First-principles data

natisite-type lithium vanadyl silicate was studied in PBE+U, where its volume equals 10.4 Å³/atom. In the lab, Li2VSiO5 (P4/nmm) shows a volume of 9.98 Å³/atom (293 K, diffraction).
Within DFT (PBEsol), cubic HfN (hafnium nitride) [Fm-3m, cubic] (at 9 gigapascals) is found to have a density of states at the Fermi level of 0.294 states/eV per atom and a mean Fermi velocity of 11.17 10⁵ m/s.
Within MACE-MPA-0 (machine-learned potential), tetragonal InAlP2 [P-4m2, tetragonal] (uniaxial [001] strain of -3%) is found to have a lowest optical phonon at the zone centre (negative if imaginary) of 109.8 cm⁻¹.
AuInCr4Se8 [F-43m] was studied in DFT-LDA, where its largest spin moment on one atom equals 2.917 μB.
AlN (aluminum nitride) (+1.6% strain along the [0001] axis, no transverse cell relaxation) was studied in PBEsol+D3, where its lowest optical phonon at the zone centre (negative if imaginary) equals 233.6 cm⁻¹.
Within DFT (PBE), rhombohedral VNb3N4 [R-3m, rhombohedral] is found to have a density of states within about 0.2 eV of the Fermi level of 0.586 states/eV per atom.
Within rVV10, trigonal PbSi3C2Ge2 [P3m1, trigonal] is found to have a volume of 17.2 Å³/atom.
orthorhombic PtNiGeSi [Pmn21, orthorhombic] was studied in PET-OMat-S (machine-learned potential), where its volume equals 14.6 Å³/atom.
monoclinic Ag5In4Sn [Cm, monoclinic] (+1% (010) biaxial strain) was studied in DFT (PBEsol), where its volume equals 21.0 Å³/atom.
Within PET-OMat-S (machine-learned potential), tetragonal Si2GeSn [P-4m2, tetragonal] (+2.4% biaxial strain in (001), no Poisson relaxation) is found to have a lowest optical phonon at the zone centre (negative if imaginary) of 85.11 cm⁻¹.
rhombohedral LaAl2BiO6 [R32, rhombohedral] was studied in MACE-MPA-0 (machine-learned potential), where its lowest optical phonon at the zone centre (negative if imaginary) equals -104.5 cm⁻¹.
Within revPBE, tetragonal FePt2Ni [P4/mmm, tetragonal] ([100], [001] shear strain component = +2.25%) is found to have a theoretical band gap of 0.00 eV.
HfCl4 [P2/c] was studied in HSE06@PBE, where its theoretical band gap equals 5.45 eV.
Within DFT (PBE), L12 La3In [Pm-3m] (+1% biaxial strain in the (110) plane) is found to have a lowest optical phonon at the zone centre (negative if imaginary) of 39.77 cm⁻¹.
Within DFT-LDA, trigonal In3NAsSb [P3m1, trigonal] is found to have a density of states within about 0.4 eV of the Fermi level of 0.159 states/eV per atom.
tetragonal Pb3S2Se [I4/mmm, tetragonal] (+0.8% (001) biaxial strain) was studied in DFT (PBEsol), where its mean electron mass equals 0.14 m_e.